Calculated properties

Calculations on scheelite-type CaSeO4 with DFT (PBE) yield a ρ of 3.903 g/cm³, a mean nearest-neighbour distance of 1.809 Å, a unit cell dimension a of 5.119 Å, a unit-cell edge length c of 11.89 Å and an average of the 4 shortest interatomic distances from the Se site of 1.678 Å. As measured, CaSeO4 (I41/a) has a density of 3.93 g/cm³ (tetragonal) and a = 5.048, c = 11.664 Å (synchrotron X-ray powder diffraction).
Calculations on FeBSe3 (R-3c) with DFT (PBE) (remark: doubtful) yield a ρ of 5.986 g/cm³, a mean nearest-neighbour distance of 2.041 Å, a unit cell dimension a of 5.907 Å, a unit-cell edge length c of 16.72 Å and a Se-site bond distance averaged over the first neighbor shell of 1.946 Å.
With DFT (PBEsol), we obtain for TiNbMo2 (Fm-3m) a ρ of 8.758 g/cm³, a mean nearest-neighbour distance of 2.736 Å, a unit cell dimension a of 6.319 Å and an average of the 8 shortest interatomic distances from the Mo site of 2.736 Å.
Calculations on ScPtCu4 (F-43m) with DFT-LDA yield a ρ of 10.73 g/cm³, a mean nearest-neighbour distance of 2.515 Å, a unit cell dimension a of 6.739 Å and an average of the 16 shortest interatomic distances from the Sc site of 2.825 Å.